{"compound": "tetragonal In5P3Bi2", "space_group": "I-4m2, no. 119", "system": "with the lattice vectors of In5P3Sb2", "method": "DFT (PBEsol)", "elastic constant C44 [GPa]": 18.37, "Poisson's ratio (Hill average)": 0.359, "longitudinal speed of sound in a polycrystal [km/s]": 3.692, "transverse speed of sound in a polycrystal [km/s]": 1.729, "elastic Debye temperature [K]": 189.0}
{"compound": "rhombohedral PbTiO3", "space_group": "R3m, no. 160", "system": "with the lattice vectors of BaTiO3", "experimental value": "unstrained PbTiO3 (tetragonal perovskite, P4mm): highest zone-centre phonon 626.8 cm⁻¹ (ceramic, 300 K, unpolarised Raman)", "method": "DFT (PBEsol)", "remark": "without LO-TO splitting", "highest zone-center phonon frequency [cm-1]": 554}
{"compound": "Cd2SSe", "space_group": "R3m", "method": "Stillinger-Weber (force field)", "volume [Å³/atom]": 26.2}
{"compound": "cubic BaTiO3", "space_group": "Pm-3m", "experimental value": "a = 4.012 Å (cubic perovskite, phase stable above 393 K), density 6 g/cm³ (cubic perovskite, approximate)", "method": "DFT (PBE)", "lattice constant a [Å]": 4.029, "density [g/cm³]": 5.919, "mean distance to the nearest neighbour [Å]": 2.182, "shortest distance from Ti to its first shell of neighbours [Å]": 2.015, "longest distance from Ti to its first shell of neighbours [Å]": 2.015}
{"compound": "monoclinic Na6SnWO8", "space_group": "P2, no. 3", "method": "AM05", "remark": "doubtful", "hole mass (harmonic mean over directions) [m_e]": 2.697}
{"compound": "trigonal SiC", "space_group": "P3m1, no. 156", "method": "DFT (PBE)", "energy relative to the P63mc structure [meV/atom]": 0.98}
{"compound": "cubic CdBeV4O8", "space_group": "F-43m, no. 216", "method": "SevenNet-l3i5 (machine-learned potential)", "volume [Å³/atom]": 11.2}
{"compound": "Mg2CdZnO4", "space_group": "R3m", "method": "DFT (PBE)", "theoretical smallest direct gap [eV]": 1.354}